Formula & Symmetry & Case & lab value & Theory & Computed band gap [eV] \\
\hline
SbSe$_3$ & P4/mmm & (100) surface plane, 11.6 Å thick film & - & DFT-r2SCAN & 0.00 \\
GaAlSe3 & Cc & - & - & DFT-PBEsol & 1.45 \\
ordered Si$_{0.625}$Ge$_{0.375}$ & P-43m & - & - & DFT-HSE06 & 1.06 \\
TaNbO$_5$ & Cm & - & - & PBE0@PBE & 4.73 \\
rhombohedral lanthanum gallium oxide & - & (11-20) surface plane, 5.5 Å thick film & bulk LaGaO3 (Pnma): band gap 4.4 eV & DFT-PBEsol & 2.97 \\
ordered WS$_{0.5}$Se$_{1.5}$ & C2/m & nanosheet, 1L & - & PBE+D3(BJ) & 1.66 \\
RhCo & P63/mmc & (10-10) surface, 6.8 Å film & - & WC & 0.00 \\
ordered In$_{0.2}$Ga$_{0.8}$ & P4/nbm & - & - & DFT-PBE & 0.00 \\
modified-fluorite ruthenium oxide & - & - & RuO2 (phase not stated): band gap 0 eV (metallic, no gap) & DFT-PBE & 0.00 \\
Sc2TaNbO8 & P2 & - & - & PBE0 & 5.98 \\
RhPb$_2$ & I4/mcm & - & band gap 0 eV (C16, a metal, no gap) & DFT-PBEsol & 0.00 \\
CuPt-type In$_{0.5}$Al$_{0.5}$P & - & - & In0.5Al0.5P (zincblende random alloy, F-43m): smallest direct gap 2.6 eV (film, low-temperature optical absorption) & HSE03 & 1.88 \\
Sb$_4$Se$_3$Te$_2$S & Pm & - & - & DFT-HSE06 & 0.43 \\
gallium orthoniobate (GaNbO$_4$) & C2/m & (001) surface plane, 18.9 Å thick film & - & HSE06@PBE & 5.31 \\
magnesium telluride (MgTe) & Fm-3m & - & MgTe (phase not stated): band gap 3.5 eV (approximate value) & PBE+D3(BJ) & 0.46 \\
AuCuBi & P4/nmm & (100) surface, 4.2 Å film & - & DFT-PBE & 0.00 \\